Calculated properties

[PBE+U] trirutile FeTa₂O₆: lattice constant a = 4.823 Å, lattice constant c = 9.277 Å; vs measured: a = 4.749, c = 9.192 Å (diffraction)
[GW (G₀W₀@PBE)] BaTiO3 in Amm2, +1% biaxial strain in the (001) plane: calculated band gap = 3.65 eV; vs measured: unstrained BaTiO3 (P4mm): band gap 3.25 eV
[GFN1-xTB (tight binding)] SnSi5C6 in P3m1, +2.25% biaxial strain in the (0001) plane: volume = 12.0 Å³ per atom
[rigid-ion Morse (force field)] ordered Zr₀.₂₅Ti₀.₇₅O₂ in Cmmm, shear strain of +4.5% between the [100] and [010] directions (remark: without LO-TO splitting): highest zone-center phonon = 918 cm⁻¹
[PBE] Fe4SnGe7 in Amm2, -2% biaxial strain in the (100) plane: calculated band gap = 0.00 eV
[SevenNet-0 (machine-learned potential)] Hf3SiO8 in Cmmm, Pmmm order: volume = 11.5 Å³ per atom
[MACE-MPA-0 (machine-learned potential)] Mn₃Co₂Ni₇ in P2/m, +1.6% equibiaxial strain in (001), other strain components zero: energy relative to the unstrained cell = 7.700 meV/atom, mean in-plane stress, positive in tension = 6.499 GPa
[PBE] ordered Si₀.₅Sn₀.₅ in P3m1: volume = 28.2 Å³ per atom
[revPBE+D3(BJ)] ordered Mg₀.₅Zn₀.₅O in Pmm2, atomic ordering with Pmm2 symmetry (remark: doubtful: it includes the strain energy of another functional's geometry): energy relative to the Pm order = 4.355 meV/atom
[GFN1-xTB (tight binding)] NbWS4 in P-3m1 (remark: doubtful: it relaxed to a cell whose proportions differ from the given one's by over 8%): density of states within about 0.4 eV of the Fermi level = 0.490 states/eV per atom
[RPBE] ordered Ta₀.₅Nb₀.₅NiAl₂ in Cm, at 2.5 gigapascals: volume = 14.8 Å³ per atom
[LAK] Pb5SeTe4 in R-3m, -1.5% uniaxial strain along [11-20]: calculated band gap = 0.94 eV
[PBEsol] HfTaMo₂ in P4/mmm (remark: without LO-TO splitting): highest zone-center phonon = 211 cm⁻¹
[PBEsol] LaTiAl₄ in P6/mmm, +3% strain applied along the [112̄0] axis: density of states within about 0.2 eV of the Fermi level = 0.649 states/eV per atom, energy relative to the unstrained cell = 7.394 meV/atom, uniaxial stress, positive in tension = 3.942 GPa
[PBE] LuSc₃Ga₂Al₂O₁₂ in R3, ε = +2.4% along [0001], all other strain components zero: calculated band gap = 4.03 eV
[PET-OMat-S (machine-learned potential)] W₃GeSi₅ in Cm: volume = 14.0 Å³ per atom
[PBE] ordered Cd₀.₂₅Hg₀.₂₅Zn₀.₅S in P3m1, (0001)-plane biaxial strain: -1%: hole mass (harmonic mean over directions) = 0.312 m_e, energy relative to the unstrained cell = 1.668 meV/atom, mean in-plane stress, positive in tension = -1.027 GPa
[PBEsol] Hf₃Mo₂CrN₆ in P3m1, +2% strain applied along the [112̄0] axis (remark: not the ground state): lattice constant a = 2.966 Å, lattice constant c = 16.62 Å, density = 11.20 g/cm³, mean distance to the nearest neighbour = 2.181 Å, shortest distance from Hf to its first shell of neighbours = 2.208 Å, longest distance from Hf to its first shell of neighbours = 2.276 Å
[MACE-MPA-0 (machine-learned potential)] B2 NiAl, +3.6% strain applied along the [001] axis: volume = 12.1 Å³ per atom; vs measured: unstrained NiAl (Pm-3m): volume 11.96 Å³/atom (diffraction)
[r2SCAN] Cs₂AuTlI₆ in P4/mmm: volume = 43.8 Å³ per atom
[MACE-MPA-0 (machine-learned potential)] CdZnSiGeO6 in R3: volume = 11.4 Å³ per atom
[rev-vdW-DF2] ordered Mo₀.₇₅W₀.₂₅S₂ in Imm2: volume = 17.9 Å³ per atom
[r2SCAN] GeO2 in I41/amd: volume = 10.5 Å³ per atom; vs measured: GeO2 (P42/mnm): volume 9.26 Å³/atom (diffraction)
[PBE] ordered Sc₀.₅In₀.₂₅Al₀.₂₅N in Pmmm: hole mass (harmonic mean over directions) = 0.385 m_e
[revTPSS] PdNi in R-3m (remark: doubtful: it includes the strain energy of another functional's geometry): formation energy = 0.08 eV per atom
[GLLB-SC] CdAs₂ in I4₁22: calculated smallest direct gap = 1.242 eV
[GFN1-xTB (tight binding)] NbMoSe₄, free-standing 2D crystal, in-plane ε_xx = ε_yy = +1.6%: density of states within about 0.2 eV of the Fermi level = 0.754 states/eV per atom, energy relative to the unstrained cell = 4.032 meV/atom, mean in-plane stress, positive in tension = 1.169 N/m
[PBEsol] SnSiC2 in P-4m2, +1.5% biaxial strain in the (110) plane: energy relative to the unstrained cell = 5.217 meV/atom, mean in-plane stress, positive in tension = 4.321 GPa
[MACE-MPA-0 (machine-learned potential)] Li₂TaSbO₆ in R3 (remark: without LO-TO splitting): highest zone-center phonon = 805 cm⁻¹
[SevenNet-0 (machine-learned potential)] WTi₃O₈ in C222: shear modulus (Hill average) = 39.19 GPa, Young's modulus (Hill average) = 108.8 GPa
[PBE] La2PdCuSb4 in P-4m2, +3% biaxial strain in the (001) plane: density of states within about 0.2 eV of the Fermi level = 0.403 states/eV per atom
[PET-OMat-S (machine-learned potential)] Pt₄Bi₇Sb in R3: shear modulus (Hill average) = 22.68 GPa, Young's modulus (Hill average) = 61.68 GPa, elastic constant C11 = 102.3 GPa, elastic constant C12 = 57.26 GPa, elastic constant C13 = 60.49 GPa, elastic constant C33 = 99.61 GPa